- NiSi (P63/mmc), starting from the wurtzite structure: BLYP volume 16.2 Å³ per atom [measured: NiSi (Pnma): volume 12.09 Å³/atom (diffraction)]
- TiSnPb2O6 (P4/mmm), at 6 GPa: DFT-PBEsol volume 12.4 Å³ per atom
- Ti3HfC4 (P-43m): PET-OMAD-S (machine-learned potential) volume 13.5 Å³ per atom
- Ga2Nb (P6/mmm): PET-MAD-S 1.6 (machine-learned potential) volume 15.8 Å³ per atom
- LiLaH2F2 (R3m): optB88-vdW volume 12.4 Å³ per atom
- TlGaSb2 (P4/mmm): DFT-PBEsol volume 25.8 Å³ per atom
- CsCl-type AlRu, uniaxially strained by -1.2% along [110]: DFT (r2SCAN) volume 13.2 Å³ per atom [measured: unstrained AlRu (Pm-3m): volume 13.39 Å³/atom (diffraction)]
- chalcopyrite AgGaS2 (I-42d): DFT-PBEsol volume 21.2 Å³ per atom [measured: volume 21.30 Å³/atom (diffraction)]
- HfZrPb2O6 (P4/mmm): DFT-PBEsol volume 14.0 Å³ per atom
- ZrHfN2 (P4/mmm): optB88-vdW volume 12.0 Å³ per atom
- K2NiF4-type Ca2GeO4, at 15 GPa: rigid-ion Morse (force field) volume 10.9 Å³ per atom [measured: Ca2GeO4 (Pnma) at ambient pressure: volume 14.46 Å³/atom (295 K, diffraction)]
- Pd2AuIn (Fm-3m): DFT (LDA) volume 15.9 Å³ per atom
- cubic SrTiO3 (Pm-3m): WC volume 11.9 Å³ per atom [measured: volume 11.85 Å³/atom (diffraction)]
- ZrAl2PbO6 (Imm2): MACE-MPA-0+D3(BJ) (machine-learned potential) volume 10.8 Å³ per atom
- AlGaInN3 (P3m1): DFT-PBEsol volume 12.4 Å³ per atom
- Sn3Ge5 (P-43m): DFT (LDA) volume 26.7 Å³ per atom
- Mo4SSe7 (Cm), +1.6% biaxial strain parallel to (100): PET-MAD-S 1.6+D3(BJ) (machine-learned potential) volume 20.9 Å³ per atom
- HfSnO3 (R-3): optB88-vdW volume 17.5 Å³ per atom
- L12 Pt3Sn (Pm-3m): DFT-PBE volume 16.9 Å³ per atom [measured: volume 16.00 Å³/atom (diffraction)]
- AlScIn2N4 (R3m), +1% biaxial strain parallel to (0001): SevenNet-0 (machine-learned potential) volume 11.7 Å³ per atom
- Cu3F2Br4 (I4/mmm): PET-MAD-S 1.6 (machine-learned potential) volume 22.5 Å³ per atom
- Hf2TiKO6 (C2/m): MACE-MPA-0 (machine-learned potential) volume 15.3 Å³ per atom
- PdCo3GeSi3 (R3), -1% biaxial strain in the (0001) plane: PET-MAD-S 1.6 (machine-learned potential) volume 11.6 Å³ per atom
- ZrO2 (P42/nmc): PET-MAD-S 1.6 (machine-learned potential) volume 11.3 Å³ per atom [measured: volume 11.16 Å³/atom (diffraction)]